Simulation summary

crystal & symmetry & measured & functional & remark & result \\
\hline
BaYb₂CuO₅ & Pnma, orthorhombic & a = 12.065, b = 5.615, c = 7.057 Å (diffraction, on the paper's own axes) & PBEsol & - & unit-cell edge length a 11.944 angstrom; lattice parameter b 5.550 angstrom; lattice parameter c 7.073 angstrom \\
B11 ZrAg & P4/nmm & a = 3.468, c = 6.603 Å (diffraction) & r2SCAN & - & unit-cell edge length a 3.480 angstrom; lattice parameter c 6.607 angstrom \\
chalcopyrite CuGaS₂ & - & a = 5.35, c = 10.46 Å (chalcopyrite, 298 K) & OFR2 & - & unit-cell edge length a 5.296 angstrom; lattice parameter c 10.489 angstrom \\
Pb₄V₂O₄(Se₂O₅)(SeO₃)₄ & Fdd2, orthorhombic & a = 12.215, b = 25.029, c = 13.015 Å (296 K, diffraction, on the paper's own axes) & revPBE+D3 & D3 may have made this false & unit-cell edge length a 12.517 angstrom; lattice parameter b 25.321 angstrom; lattice parameter c 13.129 angstrom \\
type-II clathrate Na₃Si₁₇ & - & a = 14.712 Å (clathrate-II, 300 K, synchrotron powder XRD) & revPBE & - & unit-cell edge length a 14.854 angstrom \\
ZnCr2Se4 & Fd-3m & a = 10.51 Å (cubic spinel, single crystal, 300 K, single-crystal x-ray diffraction) & LDA & - & unit-cell edge length a 10.265 angstrom \\
B2 ScCu & Pm-3m & a = 3.257 Å (experimental lattice constant quoted from earlier work) & r2SCAN & - & unit-cell edge length a 3.239 angstrom \\
CaMg2Bi2 & P-3m1 & a = 4.733, c = 7.678 Å (CaAl2Si2 type, trigonal, 300 K, neutron powder diffraction) & PBE & - & unit-cell edge length a 4.791 angstrom; lattice parameter c 7.716 angstrom \\
Co3S4 & Fd-3m & a = 9.401 Å (linnaeite, spinel type, 298 K, X-ray diffraction) & LDA & - & unit-cell edge length a 9.068 angstrom \\
L12-ordered Fe₃Pt & - & a = 3.727 Å (Cu3Au type (L1_2)) & HSE06 & - & unit-cell edge length a 3.779 angstrom \\
tetragonal WSi2 & I4/mmm & a = 3.218, c = 7.896 Å (MoSi2 type) & rev-vdW-DF2 & - & unit-cell edge length a 3.224 angstrom; lattice parameter c 7.855 angstrom \\
BaEr₂CuO₅ & Pnma, orthorhombic & a = 12.12, b = 5.613, c = 7.093 Å (diffraction, on the paper's own axes) & r2SCAN+D4 & - & unit-cell edge length a 12.032 angstrom; lattice parameter b 5.604 angstrom; lattice parameter c 7.055 angstrom \\
Ti₃GeC₂ MAX phase & - & a = 3.08, c = 17.76 Å (MAX phase) & LDA & - & unit-cell edge length a 3.041 angstrom; lattice parameter c 17.542 angstrom \\
Sr₂YNbO₆ & P2₁/c, monoclinic & - & r2SCAN0 & - & unit-cell edge length a 5.779 angstrom; lattice parameter b 5.853 angstrom; lattice parameter c 10.019 angstrom; β 125.03 ° \\
marcasite-type OsP₂ & - & a = 5.101, b = 5.902, c = 2.918 Å (diffraction, on the paper's own axes) & vdW-DF2 & - & unit-cell edge length a 5.228 angstrom; lattice parameter b 6.076 angstrom; lattice parameter c 3.071 angstrom \\
Heusler Co₂TiAl & - & a = 5.847 Å & r2SCAN & - & unit-cell edge length a 5.820 angstrom \\
CaFeSi₂O₆ hedenbergite & - & a = 9.843, b = 9.007, c = 5.24 Å (1.4 K, powder neutron diffraction, on the paper's own axes) & BEEF-vdW & - & unit-cell edge length a 10.022 angstrom; lattice parameter b 9.088 angstrom; lattice parameter c 5.284 angstrom; β 104.33 ° \\
InVO4 & Cmcm & a = 5.765, b = 8.542, c = 6.592 Å (on the paper's own axes) & r2SCAN+rVV10 & - & unit-cell edge length a 5.743 angstrom; lattice parameter b 8.435 angstrom; lattice parameter c 6.609 angstrom \\
cadmium thiogallate (CdGa₂S₄) & - & a = 5.577, c = 10.08 Å (thiogallate) & AM05 & - & unit-cell edge length a 5.561 angstrom; lattice parameter c 10.256 angstrom \\
half-Heusler HfNiSn & F-43m & a = 6.076 Å (laboratory powder XRD) & r2SCAN & - & unit-cell edge length a 6.076 angstrom \\
B2 NiAl & Pm-3m & a = 2.881 Å (B2) & PBE & - & unit-cell edge length a 2.893 angstrom \\
InBr₃ & C2/m, monoclinic & a = 6.646, b = 11.641, c = 6.633 Å (diffraction, on the paper's own axes) & PBE+D3 & - & unit-cell edge length a 6.771 angstrom; lattice parameter b 11.721 angstrom; lattice parameter c 6.726 angstrom; β 109.05 ° \\
CdSb & Pbca, orthorhombic & a = 6.47 Å (300 K, on the paper's own axes) & revPBE+D3 & - & unit-cell edge length a 6.423 angstrom; lattice parameter b 8.272 angstrom; lattice parameter c 8.457 angstrom \\
Ba₂YInSe₅ & Cmc2₁, orthorhombic & a = 4.252, b = 18.74, c = 13.271 Å (153 K, diffraction, on the paper's own axes) & vdW-DF2 & - & unit-cell edge length a 4.399 angstrom; lattice parameter b 19.563 angstrom; lattice parameter c 13.794 angstrom \\
Na2In2GeSe6 & Cc & - & rev-vdW-DF2 & - & unit-cell edge length a 12.767 angstrom; lattice parameter b 8.165 angstrom; lattice parameter c 12.904 angstrom; β 108.97 ° \\
CsYHgSe₃ & Cmcm, orthorhombic & a = 4.223, b = 15.839, c = 10.997 Å (153 K, diffraction, on the paper's own axes) & r2SCAN+D3 & - & unit-cell edge length a 4.239 angstrom; lattice parameter b 15.890 angstrom; lattice parameter c 11.051 angstrom \\
Ta2NiS5 & Cmcm & a = 3.415, b = 12.146, c = 15.097 Å (orthorhombic, earlier experimental structure determination, on the paper's own axes) & r2SCAN+rVV10 & - & unit-cell edge length a 3.415 angstrom; lattice parameter b 12.221 angstrom; lattice parameter c 15.107 angstrom \\
calcite CaCO₃ & - & a = 4.99, c = 17.1 Å (calcite) & AM05 & - & unit-cell edge length a 5.004 angstrom; lattice parameter c 17.070 angstrom \\
Pd₂Ga & Pnma, orthorhombic & a = 5.493, b = 4.064, c = 7.814 Å (diffraction, on the paper's own axes) & LAK & - & unit-cell edge length a 5.736 angstrom; lattice parameter b 4.134 angstrom; lattice parameter c 7.929 angstrom \\
Th₂S₃ & Pnma, orthorhombic & a = 10.99, b = 3.96, c = 10.85 Å (diffraction, on the paper's own axes) & HSE06 & - & unit-cell edge length a 10.778 angstrom; lattice parameter b 3.874 angstrom; lattice parameter c 11.092 angstrom \\
Ba3Ta2Se9 & P21/c & a = 7.358, b = 12.374, c = 17.593 Å (monoclinic Ba3TM2Se9 type, 273 K, single-crystal XRD, on the paper's own axes) & rev-vdW-DF2 & - & unit-cell edge length a 7.332 angstrom; lattice parameter b 12.376 angstrom; lattice parameter c 17.573 angstrom; β 97.33 ° \\
rock-salt UO & - & a = 4.93 Å (rock salt, sample also contained U) & PBE0 & - & unit-cell edge length a 4.889 angstrom \\